Computed values

Crystal & Space group & Case & Theory & Remark & Result & observed \\
\hline
TiZrO$_{4}$ & Cmmm, No. 65 & - & LDA & - & E$_{f}$ -3.55 eV/atom & TiZrO4 (alloy, Pbcn): formation enthalpy = -2024 kJ/mol (298 K, oxide-melt solution calorimetry) \\
BiSe$_{3}$ & P4/mmm, No. 123 & - & PBE & - & bulk modulus 56 GPa & - \\
CdIn$_{2}$GeO$_{6}$ & P$\bar{6}$m2, No. 187 & under 2.5 GPa & LDA & - & volume per atom 12.5 A^3/atom & - \\
CoAuC$_{2}$Se$_{2}$ & Pc, No. 7 & (001)-plane biaxial strain: -1% & PBE & - & largest C–ligand distance in the first coordination shell 2.213 Å; out-of-plane strain normal to (001) 0.428 % & - \\
W$_{2}$MoReS$_{8}$ & P3m1, No. 156 & under 2 GPa & PBE+D3(BJ) & - & volume per atom 16.6 A^3/atom & - \\
α-cristobalite germania & P4$_{1}$2$_{1}$2, No. 92 & - & LDA & - & minimum optical phonon frequency ω$_{min}$ at the Γ point (imaginary modes negative) 84.56 cm^-1 & - \\
VPtS$_{2}$Se$_{2}$ & C2/m, No. 12 & +3% uniaxial deformation along [001], cell otherwise fixed & r2SCAN+rVV10 & - & net magnetization 0.21 μ_B/atom & - \\
TiTaSiGe & Pmmm & +2% biaxial strain in the (001) plane, other dimensions held & r²SCAN & - & ⟨d$_{NN}$⟩ 2.614 Å; shortest Ta–neighbor distance in the first coordination shell 2.652 Å; largest Ta–ligand distance in the first coordination shell 3.004 Å & - \\
WMo$_{3}$S$_{8}$ & Pmm2, No. 25 & (010)-plane biaxial strain: +2% & GFN1-xTB (tight binding) & doubtful: it relaxed to a cell whose proportions differ from the given one's by over 8% & volume per atom 18.2 A^3/atom & - \\
WTi$_{2}$VS$_{8}$ & Cmm2, No. 35 & (001)-plane biaxial strain: +3.6% & r²SCAN & - & largest Ti–ligand distance in the first coordination shell 2.590 Å; out-of-plane strain normal to (001) -2.203 % & - \\
K$_{3}$Cl$_{2}$Br & P$\bar{6}$m2, No. 187 & - & PBE & without LO-TO splitting & highest Γ-point phonon frequency 180 cm^-1 & - \\
chromium(II) iodide (CrI$_{2}$) & P2$_{1}$, No. 4 & (010)-plane biaxial strain: +3% & PET-OMat-S+D3(BJ) (machine-learned potential) & - & volume per atom 32.9 A^3/atom & unstrained CrI2 (Cmc21): volume = 33.43 Å³/atom (diffraction) \\
BaNbIr$_{6}$Si$_{4}$ & P6/mmm, No. 191 & - & PET-OMat-S (machine-learned potential) & - & E$_{f}$ -0.43 eV/atom & - \\
L12 MnNi$_{3}$ & - & (111)-plane biaxial strain: +0.5% & PBE & - & net magnetization 1.16 μ_B/atom & unstrained MnNi3 (Pm-3m): saturation moment per atom = 1.015 μB (ordered, annealed 3 weeks at 470 C, extrapolated to infinite field and 0 K, specific magnetization) \\
Ta$_{3}$MoO$_{6}$ & R3, No. 146 & - & r²SCAN & - & N(E) within ~0.2 eV of E$_{F}$ 0.518 states/eV per atom & - \\
NaLiS2 & P63/mmc & - & PBEsol & doubtful & direction-averaged optical dielectric constant 4.515 & - \\